Formula & Space group & Case & Theory & Remark & Result & experiment \\
\hline
LiCoAs & P4/nmm & - & PBE & - & N(E) within ~0.2 eV of EF 0.715 states/eV per atom & - \\
HfMoN2 & P-6m2 & - & PBEsol & - & N(E) within ~0.2 eV of EF 0.373 states/eV per atom & - \\
Ru3Ni & Pmmm & at 7.5 GPa & PBEsol & - & N(E) within ~0.2 eV of EF 1.168 states/eV per atom; mean Fermi velocity ⟨vF⟩ 3.878 10⁵ m/s & - \\
Mg3Bi & Pm-3m & - & r2SCAN & - & N(E) within ~0.2 eV of EF 0.362 states/eV per atom; C11 54.35 GPa; C12 38.10 GPa & - \\
1T-titanium diselenide & - & - & r2SCAN+rVV10 & - & N(E) within ~0.2 eV of EF 0.245 states/eV per atom; mean Fermi velocity ⟨vF⟩ 3.940 10⁵ m/s & - \\
zirconium nitride & P63/mmc & - & LDA+SOC & - & N(E) within ~0.2 eV of EF 0.263 states/eV per atom & - \\
tetrataenite (NiFe) & - & uniaxially strained by +1.5% along [001], zero transverse strain & revPBE & - & N(E) within ~0.2 eV of EF 0.635 states/eV per atom; mean Fermi velocity ⟨vF⟩ 4.600 10⁵ m/s; spin polarization near EF -45.65 %; maximum local spin moment 2.679 Bohr magnetons & unstrained NiFe (alloy, Fm-3m): ordered moment 2.6 μB (for Fe, neutron diffuse scattering) \\
PbSiCSn & - & sheet & PW91 & - & N(E) within ~0.2 eV of EF 0.251 states/eV per atom & - \\
ordered W0.5Mo0.5C & Pmm2 & +1.12% shear deformation between [100] and [010] & r2SCAN & - & N(E) within ~0.2 eV of EF 0.172 states/eV per atom; mean Fermi velocity ⟨vF⟩ 5.066 10⁵ m/s; energy difference ΔE with respect to the unstrained lattice 1.185 meV atom⁻¹; shear stress σs 3.251 GPa & - \\
SrBi2 & Cmcm & - & BLYP & doubtful & N(E) within ~0.2 eV of EF 0.424 states/eV per atom & - \\
Mn2Fe2CoNi3 & P4mm & -1.5% biaxial strain in the (001) plane & PBEsol & - & N(E) within ~0.2 eV of EF 1.200 states/eV per atom; spin polarization near EF 14.90 %; maximum local spin moment 2.276 Bohr magnetons; energy difference ΔE with respect to the unstrained lattice 4.494 meV atom⁻¹; ⟨σ∥⟩ (tension positive) -4.356 GPa & - \\
Mg2PdZn & P4/mmm & - & PBE & - & N(E) within ~0.2 eV of EF 0.295 states/eV per atom & - \\
V2N & P-3m1 & on the lattice of Ta2N & PBE & - & N(E) within ~0.2 eV of EF 0.697 states/eV per atom; mean Fermi velocity ⟨vF⟩ 2.754 10⁵ m/s & - \\
IrNiGe & Amm2 & - & PBE & - & N(E) within ~0.2 eV of EF 0.693 states/eV per atom & - \\
Pt6GeSi2 & P31m & - & PBE & - & N(E) within ~0.2 eV of EF 0.184 states/eV per atom & - \\
SnPtSe4 & P3m1 & lattice fixed to that of SnPtS4 & TPSS & - & N(E) within ~0.2 eV of EF 0.101 states/eV per atom & - \\
NbCo3 & Pm-3m & on the lattice of NbIr3 & PBEsol & - & N(E) within ~0.2 eV of EF 1.041 states/eV per atom; mean Fermi velocity ⟨vF⟩ 2.063 10⁵ m/s; spin polarization near EF -89.97 %; Voigt–Reuss–Hill shear modulus 51.16 GPa; Young's modulus E in the Hill approximation 123.3 GPa; C11 108.9 GPa & - \\
VTiCN & R3m & uniaxially strained by +2% along [1-100], zero transverse strain & RPBE & - & N(E) within ~0.2 eV of EF 0.431 states/eV per atom; mean Fermi velocity ⟨vF⟩ 4.248 10⁵ m/s & - \\
Ti2PtPdSi4 & Pm & -3.6% biaxial strain parallel to (100), zero out-of-plane strain & PBE & - & N(E) within ~0.2 eV of EF 0.348 states/eV per atom; energy difference ΔE with respect to the unstrained lattice 50.39 meV atom⁻¹; ⟨σ∥⟩ (tension positive) -14.90 GPa & - \\
ordered Zr0.5Ti0.5C & Pmmn & - & PW91 & - & N(E) within ~0.2 eV of EF 0.151 states/eV per atom & - \\
MgLa2Ni2 & P4/mbm & +2% equibiaxial strain in (001) & PBE & doubtful & N(E) within ~0.2 eV of EF 0.828 states/eV per atom & - \\
Ag2HgBi & F-43m & - & revTPSS & - & N(E) within ~0.2 eV of EF 0.581 states/eV per atom; mean Fermi velocity ⟨vF⟩ 7.773 10⁵ m/s & - \\
PtNi3Si4 & Pm & +1.5% biaxial strain in the (001) plane, other dimensions held & LAK & - & N(E) within ~0.2 eV of EF 0.251 states/eV per atom & - \\
MgHfFe2Pt2 & Imm2 & +2% equibiaxial strain in (001) & PBE & - & N(E) within ~0.2 eV of EF 0.726 states/eV per atom; spin polarization near EF -30.25 %; maximum local spin moment 2.475 Bohr magnetons; energy difference ΔE with respect to the unstrained lattice 8.997 meV atom⁻¹; ⟨σ∥⟩ (tension positive) 4.519 GPa & - \\
Rb2InCuCl6 & Fm-3m & - & PBEsol & - & N(E) within ~0.2 eV of EF 0.183 states/eV per atom & - \\
SnCd2Se3 & I4/mmm & +2.4% biaxial strain parallel to (100), zero out-of-plane strain & PBE & - & N(E) within ~0.2 eV of EF 0.189 states/eV per atom; ⟨σ∥⟩ (tension positive) 2.703 GPa & - \\
ordered Ta0.25Nb0.75C & Pm-3m & - & PBE & - & N(E) within ~0.2 eV of EF 0.351 states/eV per atom & - \\
MoRuN & I-4m2 & - & AM05 & - & N(E) within ~0.2 eV of EF 0.814 states/eV per atom & - \\
VPd3 & Pm-3m & - & LDA & - & N(E) within ~0.2 eV of EF 1.132 states/eV per atom; mean Fermi velocity ⟨vF⟩ 2.278 10⁵ m/s; spin polarization near EF 90.62 %; maximum local spin moment 1.344 Bohr magnetons & - \\
nickel monosilicide & Pmmn & -0.75% equibiaxial strain in (001) & PBEsol & - & N(E) within ~0.2 eV of EF 0.287 states/eV per atom; mean Fermi velocity ⟨vF⟩ 5.794 10⁵ m/s & - \\
Co3PdPt3 & R3 & - & PBE & - & N(E) within ~0.2 eV of EF 1.009 states/eV per atom; spin polarization near EF -54.81 %; maximum local spin moment 1.908 Bohr magnetons & - \\
CoNiAl2 & P21 & uniaxial strain ∥ [100]: -2% & PBEsol & - & N(E) within ~0.2 eV of EF 0.753 states/eV per atom; energy difference ΔE with respect to the unstrained lattice 3.443 meV atom⁻¹; σ (uniaxial, tension positive) -4.775 GPa & - \\